Calculated properties

Formula  Symmetry  Case  Functional  Volume [Å³/atom]  experimental value
triclinic Mn3O10S2  P-1, triclinic  -  r2SCAN  11.9  -
cubic Cr2LiO4  Fd-3m, cubic  -  r2SCAN  9.8  -
tetragonal MoSn4Ti  I4/mcm, tetragonal  -  r2SCAN  21.7  -
orthorhombic MgF2·5H2O  Pbcn, orthorhombic  -  r2SCAN+D3  8.2  -
hexagonal BeCaF4  P6_422, hexagonal  -  PBE  14.8  -
ThIrB  P212121  -  r2SCAN  17.4  -
rhombohedral Cs3P7  R32, rhombohedral  -  r2SCAN+rVV10  33.8  -
HgCr2Se4  Fd-3m  -  r2SCAN+rVV10  22.3  -
Rb2NiF4  I4/mmm  -  r2SCAN  16.3  -
hexagonal CeGa2Ru3  P6/mmm, hexagonal  -  r2SCAN  17.3  -
tetragonal As3RbZn4  P4/mmm, tetragonal  -  PBE  23.3  volume 22.52 Å³/atom (200 K, diffraction)
Zr2Mn4BeN2  Ama2  -  r2SCAN+rVV10  12.7  -
tetragonal Mg4Mo3O13  I-42m, tetragonal  -  PBE  16.3  -
KCuThSe3  P21/m  -  r2SCAN  29.1  -
rhombohedral Au3BaKSb2  R-3m, rhombohedral  spin polarization neglected  r2SCAN+rVV10  30.6  -
monoclinic CsGaTe2  C2/c, monoclinic  -  PBE  43.8  -
orthorhombic HfRhSi  Pnma, orthorhombic  -  r2SCAN  15.6  -
AsCl2F  P212121  -  r2SCAN+rVV10  23.4  -
low-temperature Ni3Sn2  -  -  PBE  15.4  -
monoclinic Cl6FeK3Na  C2/m, monoclinic  -  r2SCAN+U+rVV10  40.0  Cl6FeK3Na (R-3c): volume 25.66 Å³/atom (84 K, diffraction)
tetragonal Cs5GdO4  I-4, tetragonal  -  PBE  30.0  -
Cs2NaVF6  R-3m  -  r2SCAN  17.2  -
α-PbO2-type CaCl2  -  -  r2SCAN+rVV10  27.2  CaCl2 (Pnnm): volume 28.09 Å³/atom (diffraction)
rhombohedral Al2NiO4  R3m, rhombohedral  -  r2SCAN+U  9.4  -